First-principles data

compound	space group	case	experimental value	method	result
ZnAl2O4	Fd-3m	same cell size and shape as CdAl2O4	-	LDA	frequency of the lowest Γ-point optical mode (negative values denote imaginary frequencies) 172.1 1/cm
ordered Cs0.25K0.75	Fm-3m	-	-	SevenNet-l3i5 (machine-learned potential)	cell volume per atom 94.3 Å³ per atom
fluorite-type CoSi2	Fm-3m	-2.25% biaxial strain in the (110) plane	unstrained CoSi2 (Fm-3m): volume 12.87 Å³/atom (diffraction)	revPBE	cell volume per atom 12.7 Å³ per atom
L12 Ni3Pt	Pm-3m	-	-	LDA	average DOS within approximately ±0.2 eV of the Fermi level 1.612 states/eV per atom; spin polarization ratio near the Fermi energy -65.95 %; largest single-site spin moment (m_max) 0.676 Bohr magnetons
TaWS4	P-6m2	-2% biaxial strain in the (0001) plane	-	LDA	theoretical band gap 0.00 eV
Al3BN4	P-43m	-	-	r²SCAN+D4	bulk modulus 235 GPa
Li2H	P-3m1	-	-	r²SCAN	average DOS within approximately ±0.2 eV of the Fermi level 0.154 states/eV per atom; ⟨vF⟩ 7.817 10⁵ m/s
WC-type NbN	P-6m2	-	NbN (hexagonal epsilon-NbN, P63/mmc): bulk modulus 360 GPa (powder, synchrotron XRD in diamond-anvil cell)	r²SCAN	bulk modulus 332 GPa
ordered Sn0.5Ge0.5Se0.5Te0.5	P4mm	uniaxial ε_[100] = +3%, ε⊥ = 0	-	GGA-PBE	theoretical band gap 0.18 eV
Ti2HfMoC4	C2/m	uniaxial strain ε = +2.4% along [010]	-	PET-OMAD-S (machine-learned potential)	E(ε) − E(0) 6.675 meV per atom; axial stress under uniaxial loading (tensile positive) 8.681 GPa
ordered InP0.5As0.5	P-4m2	-	-	GGA-PBE	mass per unit volume 4.973 g/cm^3; average nearest-neighbor distance 2.615 Å; lattice constant a 4.294 Å; lattice constant c 6.076 Å; mean distance between the indium site and the 4 closest atoms 2.630 Å
Cs2PbSnBr6	P4/mmm	+1.2% (110) biaxial strain	-	GGA-PBE	E(ε) − E(0) 1.109 meV per atom; average in-plane normal stress (+ tensile, − compressive) 0.348 GPa
Na6SiWO8	P2	-	-	r²SCAN	electron band mass 3.60 m_e
zinc-blende CdTe	F-43m	-	a = 6.481 Å (zincblende, 300 K), density 5.857 g/cm³ (cubic, 298 K, X-ray cell volume)	GGA-PBEsol	lattice constant a 6.493 Å; mass per unit volume 5.824 g/cm^3; average nearest-neighbor distance 2.812 Å; minimum first-shell coordination distance d_min of Cd 2.812 Å; longest Cd bond length in the first coordination shell 2.812 Å
HfSi3O8	Immm	-	-	GGA-PBEsol	theoretical band gap 3.48 eV
Sb2O5	Cmmm	-	Sb2O5 (C2/c): volume 11.37 Å³/atom (diffraction)	GGA-PBEsol	cell volume per atom 13.8 Å³ per atom